First-principles data

rhombohedral Sb$_{2}$MnFeO$_{6}$ [R3], +3% uniaxial strain along [0001] by PBEsol → average volume per atom 12.3 Å^3/atom
cubic CoPd [Pm$\bar{3}$m] by PW91 → average volume per atom 13.5 Å^3/atom
hexagonal BaTl$_{2}$ [P6$_{3}$/mmc], +1% biaxial strain in the (0001) plane by LDA → average volume per atom 32.4 Å^3/atom
fcc silver by LDA → average volume per atom 16.1 Å^3/atom; vs expt.: volume = 17.05 Å³/atom (293 K, diffraction)
cubic NaLiSe [F$\bar{4}$3m], -2.25% biaxial strain in the (001) plane by PET-OMAD-S+D3(BJ) (machine-learned potential) → average volume per atom 20.3 Å^3/atom
Cs3BiSbBr9 [P3m1], +1.2% uniaxial strain along [1-100] by PET-OMAD-S (machine-learned potential) → average volume per atom 37.6 Å^3/atom
Mo2S3Te [P3m1] by r²SCAN+D3(BJ) → average volume per atom 19.5 Å^3/atom
monoclinic W$_{2}$Mo$_{2}$S$_{7}$Se [Pm], -3% uniaxial strain along [010] by PET-OMAD-S+D3(BJ) (machine-learned potential) → average volume per atom 16.4 Å^3/atom